First-principles data

When La4Ru3 [C2/m] is calculated with DFT-r2SCAN, the volume is 24.7 Å³ per atom. We ran DFT-PBEsol on Ga4Te [I4/m] and found that its volume is 20.7 Å³ per atom. When LiPd6Al [P4/mmm] is calculated with DFT-r2SCAN, the volume is 14.4 Å³ per atom. When AgCrSnSe2S2 [Imm2] is calculated with DFT-r2SCAN, the volume is 22.2 Å³ per atom. As measured, DyAsTe (Pnma) has a volume of 24.71 Å³/atom (153 K, diffraction). We ran vdW-DF-cx on DyAsTe [Pnma] and found that its volume is 24.4 Å³ per atom. When Ni5SbTe2 [No. 139] is calculated with r2SCAN+rVV10, the volume is 16.9 Å³ per atom. We ran DFT-r2SCAN on Mn5GeSi2 [No. 38] and found that its volume is 13.1 Å³ per atom. As measured, Mo2O4(P2O7) (Pnma) has a volume of 13.79 Å³/atom (diffraction). When Mo2O4(P2O7) [No. 62] is calculated with r2SCAN+U, the volume is 14.2 Å³ per atom.